Calculated properties

Q: What does HSE give for LiMgLa$_{2}$Ru$_{2}$Si$_{4}$ (C222) (-1.5% isotropic strain within the (001) plane)?
A: The electronic DOS in a window of about ±0.2 eV centered on the Fermi energy is 0.522 states/eV per atom, the strain energy E$_{s}$ is 4.889 meV atom⁻¹ and the average in-plane normal stress (+ tensile, − compressive) is -2.915 GPa.

Task: estimate the GGA-PBEsol result for AuZn2Sn (P4/mmm) (on the lattice of AuZn2Ag).
Answer: mean nearest-neighbor separation 2.659 Å and ⟨d⟩ from the Sn site to its 8 NNs 2.813 Å

Task: estimate the LDA result for FeSi$_{5}$ (I4/mcm) (-3% isotropic strain within the (001) plane).
Answer: electronic DOS in a window of about ±0.4 eV centered on the Fermi energy 0.501 states/eV per atom

Q: What does HSE give for η-TiNi$_{3}$ (remark: doubtful: it includes the strain energy of another functional's geometry)?
A: The heat of formation is -0.43 eV/atom.
As measured, TiNi3 (P63/mmc) has a formation enthalpy of -175 kJ/mol (solution calorimetry in liquid Al).

Q: What does r2SCAN+rVV10 give for C4Br2F6Te (C2/c) (at 6 GPa)?
A: The electron effective mass m* is 2.30 mₑ.

Task: estimate the GGA-PBEsol result for ordered Sn$_{0.125}$Si$_{0.875}$ (R-3m) (lattice fixed to that of GeSi$_{7}$).
Answer: electronic DOS in a window of about ±0.4 eV centered on the Fermi energy 0.164 states/eV per atom

Q: What does r²SCAN give for TiVNi$_{2}$Si$_{4}$ (P4/mmm) (ordering with P4/mmm symmetry, 33% of pairs unlike)?
A: The a is 3.788 Å, the c lattice constant is 6.794 Å, the D$_{calc}$ is 5.596 g cm⁻³ and the mean nearest-neighbor separation is 2.521 Å.

Task: estimate the PET-OMat-S (machine-learned potential) result for NiWP$_{2}$ (P6$_{3}$/mmc).
Answer: average volume per atom 13.7 Å3/atom

Task: estimate the r²SCAN result for Ca$_{3}$YNP$_{2}$ (Immm) (ε_[001] = -0.75%, uniaxial).
Answer: average volume per atom 22.2 Å3/atom

Task: estimate the GGA-PBEsol result for beta-tungstic oxide (Pbcn) (-3% isotropic strain within the (001) plane).
Answer: average volume per atom 13.3 Å3/atom
Experimentally, unstrained WO3 (P21/c) has a volume of 13.24 Å³/atom (diffraction).

Task: estimate the HSE result for PbSi$_{3}$ (P3m1).
Answer: electronic DOS in a window of about ±0.4 eV centered on the Fermi energy 0.126 states/eV per atom

Task: estimate the GGA-PBEsol result for HfPdAuAl (F-43m).
Answer: lowest optical phonon frequency at Γ (imaginary shown as negative) 76.36 1/cm

Task: estimate the MS-B86bl result for BaPd2Si2 (P4/nmm).
Answer: electronic DOS in a window of about ±0.2 eV centered on the Fermi energy 0.486 states/eV per atom

Task: estimate the HSE06+D3 result for TiSnPtS$_{6}$ (R3) (-1% isotropic strain within the (0001) plane).
Answer: computed E$_{g}$ (direct) 1.930 eV, hole effective mass m$_{h}$* harmonically averaged over directions 0.566 mₑ, strain energy E$_{s}$ 2.234 meV atom⁻¹ and average in-plane normal stress (+ tensile, − compressive) -1.544 GPa

Task: estimate the rev-vdW-DF2 result for tolbachite (cupric chloride).
Answer: average volume per atom 21.4 Å3/atom
In the lab, CuCl2 (C2/m) shows a volume of 21.92 Å³/atom (diffraction).

Task: estimate the evGW0@r2SCAN result for InGeS$_{3}$ (C2/m).
Answer: computed E$_{g}$ (direct) 2.357 eV

Task: estimate the WC result for BaPtSi (P2$_{1}$3).
Answer: electronic DOS in a window of about ±0.4 eV centered on the Fermi energy 0.297 states/eV per atom

Q: What does GGA-PBEsol give for PtAuAg$_{2}$ (R-3m) (uniaxial ε_[0001] = +2.4%, ε$_{⊥}$ = 0) (remark: doubtful)?
A: The strain energy E$_{s}$ is 6.366 meV atom⁻¹.

Q: What does MACE-MPA-0 (machine-learned potential) give for LuMnRuGe$_{2}$ (I-4m2)?
A: The heat of formation is -0.56 eV/atom.

Q: What does r2SCAN+D3(BJ) give for Po3P2 (R-3m)?
A: The electronic DOS in a window of about ±0.2 eV centered on the Fermi energy is 0.112 states/eV per atom.

Q: What does BEEF-vdW give for HfZrNi$_{2}$Au (Cmmm) (+1% isotropic strain within the (001) plane)?
A: The computed band gap is 0.00 eV.

Task: estimate the GGA-PBEsol result for ScRhPb (Pnma) (remark: without LO-TO splitting).
Answer: highest phonon wavenumber at q = 0 (without LO–TO splitting) 234 1/cm

Task: estimate the r²SCAN result for Fe$_{4}$SnC$_{2}$Se (P-6m2).
Answer: D$_{calc}$ 7.670 g cm⁻³, mean nearest-neighbor separation 2.156 Å, a 3.097 Å, c lattice constant 11.60 Å and ⟨d⟩ from the Fe site to its 3 NNs 2.010 Å

Q: What does GGA-PBEsol give for BaBi2Al2O7 (R32)?
A: The heat of formation is -2.30 eV/atom.